Formula	Symmetry	Case	experiment	Theory	Remark	Result
AlF3	Pm-3m	(001) plane strained biaxially by +2%, remaining dimensions unchanged	unstrained AlF3 (R-3c): band gap = 11.0 eV (approximate value)	r²SCAN	-	calculated smallest direct gap 9.143 eV
C	-	sheet	-	revPBE	-	work function 4.16 eV
Pt7Si4	P-6m2	-	-	WC	-	volume 15.5 Å³ per atom
ScIn3O6	Cm	-	-	MACE-MPA-0 (machine-learned potential)	-	bulk modulus 132 GPa
BaAgAs	P6_3/mmc	under uniaxial strain of +1.5% in the [0001] direction, other dimensions fixed	-	SevenNet-l3i5+D3(BJ) (machine-learned potential)	-	energy relative to the unstrained cell 1.129 meV/atom; uniaxial stress, positive in tension 0.877 GPa
ordered Si0.5Sn0.5	Imm2	-	-	PBE	doubtful	density of states within about 0.2 eV of the Fermi level 0.065 states/eV per atom
BaSnO2	P4mm	ε_biax = -0.75% in the (001) plane	-	PBE	-	volume 19.5 Å³ per atom
ordered Hf0.25Ti0.75N	C2/m	ε_biax = +2.4% in the (100) plane	-	PBE	-	volume 10.5 Å³ per atom
SrPbZr2O6	Pmm2	under 7.5 GPa	-	HSE06@PBE	-	calculated smallest direct gap 5.024 eV
InB2N3	Fmm2	-	-	LDA	-	calculated smallest direct gap 2.792 eV
TaMoS4	P-6m2	ε_biax = +1% in the (0001) plane	-	optB88-vdW	-	lowest optical phonon at the zone centre (negative if imaginary) 22.78 cm⁻¹
antifluorite Li2S	Fm-3m	-1% biaxial strain in the (001) plane	-	WC	-	energy relative to the unstrained cell 0.911 meV/atom; mean in-plane stress, positive in tension -0.960 GPa
PbSnSTe	P2/m	-	-	HSE06	doubtful: it includes the strain energy of another functional's geometry	energy relative to the R3m order 1.017 meV/atom
PbSn3S8	Cmmm	-	-	PBE	-	formation energy -0.05 eV per atom
ordered CdS0.5Se0.5	R-3m	-	-	LDA	-	bulk modulus 81 GPa
LiBaGaP2	I-4m2	-1% strain applied along the [001] axis	-	PBEsol	doubtful: the gap is so narrow that the bands may be inverted	hole mass (harmonic mean over directions) 0.248 m_e
CrFeAs2	Pmc2_1	-	-	PBEsol	doubtful	density of states within about 0.2 eV of the Fermi level 0.576 states/eV per atom; spin polarisation near the Fermi level -37.67 %
HfV3O8	C2/m	-	-	PBE	-	lattice constant a 9.256 Å; lattice constant b 5.945 Å; lattice constant c 4.656 Å; density 5.954 g/cm³; mean distance to the nearest neighbour 1.942 Å; β of the conventional cell 90.67 °
LaCu2	P6/mmm	-	volume = 20.76 Å³/atom (diffraction)	PBE	-	volume 21.0 Å³ per atom
Ge3Si	P63mc	-	-	HSE06	-	calculated smallest direct gap 0.659 eV
Ca2ScTaO6	P4/mmm	-	-	HSE03	-	calculated band gap 3.05 eV
BiSb5Se3Te6	-	atomically thin sheet	-	PBE	-	electron affinity 4.31 eV
Au4Zn	R-3m	-	-	PBE	-	volume 17.4 Å³ per atom
ordered In0.5Al0.5N	P3m1	-	-	PBE	-	volume 13.2 Å³ per atom